InGaN2 (Cm), -0.5% uniaxial strain along [001]
functional: DFT-PBEsol
cell parameter a: 12.39 Å
lattice parameter b: 3.348 Å
c-axis lattice parameter: 7.971 Å
mass density: 6.631 g/cm³
mean nearest-neighbour distance: 2.008 Å
minimum distance from Ga to its nearest neighbors: 1.910 Å

orthorhombic Hg2ZnTe3 (Imm2), biaxial ε∥ = -0.75%, (010) plane
functional: PET-OMAD-S+D3(BJ) (machine-learned potential)
cell volume per atom: 30.8 Å3/atom

2H-SiC (P63mc)
functional: DFT-PBEsol
formation energy: -0.27 eV/atom
lab value: SiC (phase not stated): formation enthalpy -15 kcal/mol (298 K)

B2 ZrRu (Pm-3m)
functional: DFT-PBE
density of states within about 0.2 eV of the Fermi energy: 0.304 states/eV per atom
Fermi velocity averaged over the Fermi surface: 5.992 10⁵ m/s
Hill shear modulus: 80.06 GPa
VRH Young's modulus: 209.7 GPa
elastic stiffness coefficient c11: 332.7 GPa
elastic stiffness coefficient c12: 108.6 GPa

tetragonal Mg2HfTiO6 (I4mm)
functional: DFT-PBEsol
cell volume per atom: 13.0 Å3/atom

orthorhombic MnFeP2O8 (Pmc21)
functional: DFT-r2SCAN
highest spin moment of any atom: 4.170 Bohr magnetons

monoclinic Sn5SbAs6 (Cm), in the unit cell of Bi5SbAs6
functional: DFT-PBE
density of states within about 0.4 eV of the Fermi energy: 0.441 states/eV per atom

monoclinic ScMo2Cr (P2/m), biaxial ε∥ = +1%, (100) plane
functional: DFT-PBEsol
density of states within about 0.2 eV of the Fermi energy: 1.073 states/eV per atom
Fermi velocity averaged over the Fermi surface: 3.500 10⁵ m/s
energy relative to the unstrained structure: 2.228 meV per atom
average in-plane stress (σxx + σyy)/2 (tensile > 0): 2.415 GPa

BeCo (Pm-3m)
functional: DFT-PBEsol
cell volume per atom: 8.4 Å3/atom
lab value: volume 8.85 Å³/atom (diffraction)

monoclinic Ti2CrN3 (C2/m), +3% shear, axes [010] and [001]
functional: DFT-PBEsol
mean nearest-neighbour distance: 2.043 Å
minimum distance from Ti to its nearest neighbors: 2.037 Å
distance from titanium to the furthest atom in its first coordination sphere: 2.121 Å

orthorhombic InAu3Se2 (Pmmm)
functional: PBE+D4
remark: doubtful: the k-mesh, or the interpolation on it, may be too coarse
density of states within about 0.2 eV of the Fermi energy: 0.353 states/eV per atom

monoclinic Ge3Si3N8 (Pm)
functional: DFT-PBE
cell parameter a: 7.872 Å
lattice parameter b: 3.017 Å
c-axis lattice parameter: 7.900 Å
mass density: 4.227 g/cm³
mean nearest-neighbour distance: 1.779 Å
lattice angle β of the conventional cell: 119.9 degrees

wurtzite CuCl (P63mc)
functional: r2SCANh
calculated bandgap: 1.87 eV
lab value: CuCl (F-43m): band gap 3.4 eV (direct)

LiGaO2 (Pna21), -1% biaxial strain in the (010) plane
functional: DFT-PBE
direction-averaged hole mass mh (harmonic mean): 1.141 m₀
energy relative to the unstrained structure: 1.271 meV per atom
average in-plane stress (σxx + σyy)/2 (tensile > 0): -1.573 GPa

wurtzite BP
functional: revPBE+D3(BJ)
elastic stiffness coefficient c33: 491.9 GPa
elastic stiffness coefficient c44: 138.8 GPa

tetragonal TiNiSi2 (P4/mmm), biaxial ε∥ = +1.5%, (110) plane
functional: PET-OMAD-S (machine-learned potential)
cell volume per atom: 12.6 Å3/atom

CoAl (P213), +4.5% biaxial strain in the (111) plane
functional: EAM (force field)
cell volume per atom: 11.5 Å3/atom

orthorhombic PbTiO2S (Pmm2), at 3 GPa
functional: DFT-PBE
cell volume per atom: 16.0 Å3/atom

hexagonal Ba2CuSe3 (P-6), at 4.5 GPa
functional: DFT-r2SCAN
remark: doubtful: the average over energy may be far from the value at the Fermi level itself, and can even change the other way
density of states within about 0.2 eV of the Fermi energy: 0.959 states/eV per atom

trigonal PbGeSe3 (P3m1), biaxial ε∥ = +1.5%, (0001) plane
functional: DFT-PBE
calculated bandgap: 0.00 eV

trigonal AuCuSnBi (P3m1)
functional: PW91
cell volume per atom: 23.0 Å3/atom

hexagonal Nb2MoN3 (P-6m2), -3% [1-100] uniaxial strain
functional: DFT-r2SCAN
cell volume per atom: 10.3 Å3/atom

rock-salt LiCl
functional: DFT-HSE06
calculated lowest direct bandgap: 7.542 eV
lab value: band gap 9.4 eV

monoclinic Au3Al2GaSe6 (Cm)
functional: DFT-PBE
density of states within about 0.4 eV of the Fermi energy: 0.265 states/eV per atom